Cu3Rh4O8 (R-3m) was studied in r2SCAN, where its average volume per atom equals 12.5 Å3/atom.
BaSr₂Hf₆N₉ (P6₃/mmc) was studied in r2SCAN, where its average volume per atom equals 13.5 Å3/atom.
Cs₄GaAlBi₄ (P2₁/m) was studied in r2SCAN, where its average volume per atom equals 46.2 Å3/atom.
Within r2SCAN+rVV10, GaSe (Pnnm) is found to have an average volume per atom of 23.8 Å3/atom. In experiments on GaSe (P63/mmc), the volume is 24.24 Å³/atom (diffraction).
Within r2SCAN, Cu₃InS₄ (I4̄2m) is found to have an average volume per atom of 19.1 Å3/atom.
CdZn2TeBr4 (I-4m2) was studied in r2SCAN, where its average volume per atom equals 31.8 Å3/atom.
Zr3MoC4 (R-3m) was studied in r2SCAN, where its average volume per atom equals 12.3 Å3/atom.
TaNb₂N₄ (I4/mmm) was studied in PBEsol, where its average volume per atom equals 11.1 Å3/atom.
Within r2SCAN+rVV10, HgGa2Si4Se2 (P63/mmc) is found to have an average volume per atom of 23.6 Å3/atom.
IrAl₂ (Fm3̄m) was studied in rev-vdW-DF2, where its average volume per atom equals 16.9 Å3/atom.
Within r2SCAN, Sr2OI2 (Ibam) is found to have an average volume per atom of 32.2 Å3/atom. Experimentally, it has a volume of 31.09 Å³/atom (173 K, diffraction).
Within r2SCAN, Ti₈CN₇ (Fm3̄m) is found to have an average volume per atom of 9.6 Å3/atom.
Na₂CdGeO₄ (Pmn2₁) was studied in HSE06, where its average volume per atom equals 14.5 Å3/atom.
Within r2SCAN, Nb₁₇V₆Tc₈O₁₆ (I4/mmm) is found to have an average volume per atom of 12.9 Å3/atom.
Pb (P6₃/mmc) was studied in r2SCAN, where its average volume per atom equals 31.1 Å3/atom. In the lab, Pb (Fm-3m) shows a volume of 30.32 Å³/atom (diffraction).
Fe₃Ag₂Au₃ (P4/mmm) was studied in r2SCAN, where its average volume per atom equals 15.4 Å3/atom.